Calculated properties

formula  symmetry  system  method  remark  result  expt.
As1 Mn1 Rh1  Pnma, #62  -  r²SCAN + spin-orbit coupling  -  orbital moments (spins along a, Mn) 0.019 μB; orbital moments (spins along a, As) 0.001 μB; orbital moments (spins along b, Mn) 0.019 μB; orbital moments (spins along b, As) 0.002 μB  -
Sc3IrAu2  P4/mmm  197Au Mössbauer spectrum  DFT (r2SCAN)  -  quadrupole splitting (Au) -0.10 mm/s; field gradient Vzz (Au) -0.93 ×10²¹ V/m²; field gradient's asymmetry (Au) 0.00  -
Zn5Te4Se  P3m1  holes  HSE06 + spin-orbit coupling  -  highest power factor over relaxation time (300 K) 2.4 ×10¹⁰ W/(m K² s); highest power factor over relaxation time (600 K) 8.1 ×10¹⁰ W/(m K² s); highest power factor over relaxation time (900 K) 17 ×10¹⁰ W/(m K² s)  -
dimagnesium silicate  P$\bar{3}$m1, #164  substitutional N on the O site (NO), site 2d at 1/3 2/3 0.73, in the growth that favours it most  r²SCAN with HSE06 band edges  -  formation energy with Fermi level in mid gap 2.29 eV  -
Fm$\bar{3}$m AcH$_{2}$(111)/P$\bar{6}$2m CaAgAs(10$\bar{1}$0) stack  -  -  r²SCAN+rVV10 with HSE06 band edges  this method failed a lab check: a barrier's change between two metals on one substrate  electron barrier 0.28 eV; hole barrier -0.21 eV  -
Co5 Ta1 Ti4  P4/mmm, #123  -  r²SCAN + spin-orbit coupling  -  magnetic anisotropy constant -0.84 MJ/m³; magnetic anisotropy energy -0.14 meV per magnetic atom  -
Cu3 K1 S2  C2/m, #12  on the r2SCAN structure  G0W0 and the Wannier-Mott model, for the lowest exciton, which may be dark or indirect  estimated for the indirect exciton, with the direct one at 1.57 eV, and with the binding by the Wannier–Mott model  calculated optical gap 1.49 eV  band gap = 1.46 eV (powder, UV-vis absorption)
C5 Y8  C2/m, #12  -  DFT (r2SCAN)  -  net moment 0.0 μB per atom  -
Os1 Y3  Pnma, #62  -  DFT (r2SCAN)  -  field gradient Vzz (Os) 15.7 ×10²¹ V/m²; field gradient's asymmetry (Os) 0.15; quadrupole coupling size (Os) 327 MHz; highest NQR line (Os) 164 MHz  -
FeVSe3  P21  -  r²SCAN+rVV10  -  volume 21 Å³ per atom  -
InGaAs$_{2}$–a-Ti$_{0.7}$Hf$_{0.3}$O$_{2}$ interface  -  -  DFT (r2SCAN)  a learned potential made the glass; this method failed its lab check  insulator density 4.977 g/cm³; insulator's optical permittivity 4.516  -
V2MnPd8  C2/m  -  r²SCAN + spin-orbit coupling  -  orbital moments (spins along [−0.05 0 1], V) 0.022 μB; orbital moments (spins along [−0.05 0 1], Mn) 0.015 μB; orbital moments (spins along [1 0 0.85], V) 0.006 μB; orbital moments (spins along [1 0 0.85], Mn) 0.017 μB  -
C2 Re1 Y2  Pnma, #62  -  DFT (r2SCAN)  -  lowest plasmon 16.65 eV; width of hyperbolic range 0.00 eV  -
Cr5Al8  R3m  -  r²SCAN + spin-orbit coupling  -  magnetic anisotropy constant -0.016 MJ/m³; magnetic anisotropy energy -0.0039 meV per magnetic atom  -
MnOF2  P-1  -  r²SCAN+U+rVV10  -  quadrupole coupling size (O) 8.86 MHz; highest NQR line (O) 2.66 MHz  -
L12 LiAu$_{3}$  -  -  DFT (r2SCAN)  -  field gradient Vzz (Au) -11.1 ×10²¹ V/m²; field gradient's asymmetry (Au) 0.00; quadrupole coupling size (Au) 146 MHz; highest NQR line (Au) 73.1 MHz  -
Au1 Co1 Se3 Sn1  Cmcm, #63  -  DFT (r2SCAN)  -  field gradient Vzz (Au) -32.5 ×10²¹ V/m²; field gradient's asymmetry (Au) 0.07  -
Cl5 Hg1 K1 Pb1  C2/c, #15  -  r²SCAN+rVV10  -  field gradient Vzz (Hg) -9.51 ×10²¹ V/m²; field gradient's asymmetry (Hg) 1; quadrupole coupling size (Hg) 89.0 MHz; highest NQR line (Hg) 51.4 MHz  -
Gd1 I1 Li2 O6  R$\bar{3}$, #148  -  r²SCAN + spin-orbit coupling  -  orbital moments (spins along c, Gd) 0.015 μB; orbital moments (spins along a, Gd) 0.017 μB  -
Bi1 Ir1 O6 Rh1  P4$_{2}$nm, #102  -  DFT (r2SCAN)  -  field gradient's asymmetry (Bi) 0.47; field gradient's asymmetry (Rh) 0.24  -
zinc monoxide  P6$_{3}$mc, #186  mobile holes (h⁺)  HSE06 + spin-orbit coupling  -  Seebeck coefficient at 300 K (doping 1e+18 per cm³) 647 μV/K; Seebeck coefficient at 300 K (doping 1e+19 per cm³) 449 μV/K; Seebeck coefficient at 300 K (doping 1e+20 per cm³) 257 μV/K; Seebeck coefficient at 300 K (doping 1e+21 per cm³) 100 μV/K  -
C3 Re1 Y3  Cmcm, #63  -  DFT (r2SCAN)  -  volume 17 Å³ per atom  -
Al2 Co1 Ga1 Ir2 Ti3  Amm2, #38  -  DFT (r2SCAN)  -  field gradient Vzz (Ir) 21.7 ×10²¹ V/m²; field gradient's asymmetry (Ir) 0.19  -
Fe1 La3 O6 S3 W1  P6$_{3}$/m, #176  -  r²SCAN + spin-orbit coupling  -  orbital moments (spins along c, Fe) 0.033 μB; orbital moments (spins along a, Fe) 0.036 μB  -